Calculated properties

crystal & symmetry & theory & remark & volume per atom [Å³ per atom] & expt. \\
\hline
Au$_6$InSb & Pmm2 & PBEsol & - & 18.4 & - \\
W$_2$BC$_2$ & Imm2 & r2SCAN & - & 9.4 & - \\
Sb$_4$As$_2$SeS$_2$ & C2/m & SevenNet-l3i5 (machine-learned potential) & doubtful: it relaxed to a cell whose proportions differ from the given one's by over 8% & 29.7 & - \\
RbWBr$_6$ & R-3m & r2SCAN & - & 33.5 & - \\
TaNb2VS10 & Pm & r2SCAN+D3(BJ) & - & 26.9 & - \\
VMnCo$_6$ & Amm2 & PBEsol & - & 10.2 & - \\
ZrPbO$_4$ & I4$_1$md & PBEsol & - & 13.5 & - \\
VCr$_5$ & Cmmm & r2SCAN & - & 11.6 & - \\
K2NiF4-type Sr$_2$VO$_4$ & - & PBEsol & - & 12.9 & volume = 13.22 Å³/atom (diffraction) \\
SrZn$_2$P$_2$ & I4/mmm & r2SCAN+D4 & - & 19.8 & - \\
BaSrCdAs$_2$ & Cmc2$_1$ & r2SCAN+D4 & - & 30.3 & - \\
NbW$_4$ & I4/m & r2SCAN+SOC & - & 16.3 & - \\